Simulation summary

monoclinic ordered GaP₀.₂₅As₀.₇₅ in #8
functional: r2SCAN meta-GGA
lattice constant a: 26.01 Å
lattice constant b: 3.968 Å
lattice constant c: 6.874 Å

V3Al in Pm-3n, As substituting for Al, 25% As
functional: DFT (PBEsol)
lattice constant a: 4.734 Å
mean distance from the doped site to its 12 nearest neighbours: 2.607 Å
change in volume per atom: -1.099 %

Cu3AsS4 in I-42m, Pb substituting for As, 1 in 4
functional: r2SCAN meta-GGA
lattice constant a: 5.292 Å
lattice constant c: 10.61 Å
mean distance from the doped site to its 4 nearest neighbours: 2.525 Å
change in volume per atom: 2.500 %

trigonal intermetallic CaY₃Pt₈ in #156, substitutional Cu impurity at the Pt site (site 2 of 4), 1/24 substitution
functional: r2SCAN meta-GGA
lattice constant a: 5.430 Å
lattice constant c: 8.748 Å
mean distance from the doped site to its 6 nearest neighbours: 2.636 Å
change in volume per atom: -0.565 %

tetragonal intermetallic Ba₂GaBi₅ in #107, substitutional Pb impurity at the Bi site (12-fold site), 1/20 substitution
functional: DFT (PBEsol)
lattice constant a: 6.975 Å
lattice constant c: 10.59 Å
mean distance from the doped site to its 12 nearest neighbours: 3.639 Å
change in volume per atom: 0.762 %

orthorhombic intermetallic NbPd₂ in #71, substitutional Mn impurity at the Nb site, 1/9 substitution
functional: r2SCAN meta-GGA
lattice constant a: 2.842 Å
lattice constant b: 3.884 Å
lattice constant c: 8.429 Å
mean distance from the doped site to its 12 nearest neighbours: 2.795 Å
change in volume per atom: -0.433 %

rhombohedral Hg1 Se2 Te3 Zn4 in #160
functional: HSE06 hybrid DFT
lattice constant a: 4.280 Å
lattice constant c: 52.67 Å
density: 5.980 g/cm³
mean distance to the nearest neighbour: 2.592 Å
shortest distance between two atoms: 2.475 Å

monoclinic scandium indium gallium nitride Sc₃In₃Ga₂N₈ in #10, substitutional Si impurity at the Ga site (site 2 of 2), 1/4 substitution
functional: r2SCAN meta-GGA
lattice constant a: 5.531 Å
lattice constant b: 6.319 Å
lattice constant c: 5.581 Å
mean distance from the doped site to its 6 nearest neighbours: 2.095 Å
change in volume per atom: 0.325 %

YHBrI in P63mc
functional: r2SCAN+D3(BJ)
lattice constant a: 3.906 Å
lattice constant c: 14.76 Å

orthorhombic intermetallic LaZn₄ in #63
functional: r2SCAN meta-GGA
lattice constant a: 6.299 Å
lattice constant b: 10.22 Å
lattice constant c: 6.006 Å
density: 6.877 g/cm³
mean distance to the nearest neighbour: 2.656 Å
shortest distance between two atoms: 2.487 Å
observed: a = 6.34, b = 10.312, c = 6.122 Å (296 K, diffraction, on the paper's own axes)

orthorhombic intermetallic Ti₂CoPd in #65
functional: r2SCAN meta-GGA
lattice constant a: 3.968 Å
lattice constant b: 3.973 Å
lattice constant c: 7.139 Å
density: 7.704 g/cm³
mean distance to the nearest neighbour: 2.614 Å
mean distance from Co to its 12 nearest neighbours: 2.641 Å

hexagonal intermetallic ScCuIn in #194, substitutional Nb impurity at the Sc site, 1/12 substitution
functional: r2SCAN meta-GGA
lattice constant a: 4.511 Å
lattice constant c: 6.295 Å
mean distance from the doped site to its 14 nearest neighbours: 3.018 Å
change in volume per atom: -1.107 %

orthorhombic MgSiN2 in Pna21, Sb substituting for Mg, 1 in 8
functional: r2SCAN meta-GGA
lattice constant a: 5.301 Å
lattice constant b: 6.544 Å
lattice constant c: 5.070 Å
mean distance from the doped site to its 4 nearest neighbours: 2.407 Å
change in volume per atom: 3.700 %

trigonal cobalt aluminum cadmium silicide Co₆Al₅CdSi₃ in #157, middle pair
functional: r2SCAN meta-GGA
lattice constant a: 6.709 Å
lattice constant c: 10.07 Å
shortest distance between the two Cd atoms: 3.874 Å

YAgSSe in Cmm2
functional: r2SCAN meta-GGA
lattice constant a: 9.183 Å
lattice constant b: 9.675 Å
lattice constant c: 4.173 Å

rhombohedral silver nickel telluride AgNiTe₂ in #166, substitutional Mg impurity at the Ag site, 1/7 substitution
functional: r2SCAN meta-GGA
lattice constant a: 3.837 Å
lattice constant c: 20.49 Å
mean distance from the doped site to its 6 nearest neighbours: 2.973 Å
change in volume per atom: 0.413 %

monoclinic Ge1 Hf1 N2 O1 in #8, substitutional Sb impurity at the N site (next to 2 Ge and 1 Hf), 1/14 substitution
functional: DFT (PBEsol)
lattice constant a: 11.57 Å
lattice constant b: 3.307 Å
lattice constant c: 5.339 Å
mean distance from the doped site to its 3 nearest neighbours: 2.673 Å
change in volume per atom: 2.652 %

rhombohedral yttrium molybdenum oxide Y₆MoO₁₂ in #148, substitutional La impurity at the Y site, with 16.7% lanthanum
functional: HSE06 hybrid DFT
lattice constant a: 9.806 Å
lattice constant c: 9.415 Å
mean distance from the doped site to its 7 nearest neighbours: 2.454 Å
change in volume per atom: 3.151 %

trigonal intermetallic Sr₂PtIn₆ in #164
functional: r2SCAN meta-GGA
lattice constant a: 6.618 Å
lattice constant c: 6.215 Å
density: 7.461 g/cm³
mean distance to the nearest neighbour: 2.910 Å
shortest distance between two atoms: 2.762 Å

ferroelectric orthorhombic HfO₂, substitutional W impurity at the Hf site, 1/8 substitution
functional: r2SCAN meta-GGA
lattice constant a: 5.226 Å
lattice constant b: 5.021 Å
lattice constant c: 5.046 Å
mean distance from the doped site to its 7 nearest neighbours: 2.109 Å
change in volume per atom: -0.838 %

hexagonal intermetallic Sr₅Ga₂Al₃Sn in #187
functional: r2SCAN meta-GGA
lattice constant a: 5.759 Å
lattice constant c: 10.74 Å

Ag2MnI4 in P-42m, Ga substituting for Mn, 1 in 4
functional: r2SCAN+D3(BJ)
lattice constant a: 6.559 Å
lattice constant c: 5.866 Å
mean distance from the doped site to its 4 nearest neighbours: 2.849 Å
change in volume per atom: -0.223 %

Mg3BN3 in P4/mmm
functional: HSE06 hybrid DFT
lattice constant a: 3.076 Å
lattice constant c: 7.859 Å
density: 2.808 g/cm³
mean distance to the nearest neighbour: 1.747 Å
shortest distance between two atoms: 1.338 Å
observed: Mg3BN3 (tetragonal, high-pressure phase): density = 2.75 g/cm³

O3-NaCoO₂ in #166
functional: r2SCAN meta-GGA
lattice constant a: 2.884 Å
lattice constant c: 15.45 Å
density: 5.099 g/cm³
mean distance to the nearest neighbour: 2.027 Å
shortest distance between two atoms: 1.935 Å
observed: a = 2.886, c = 15.587 Å (O3-type layered, 300 K, hexagonal setting, synchrotron powder XRD)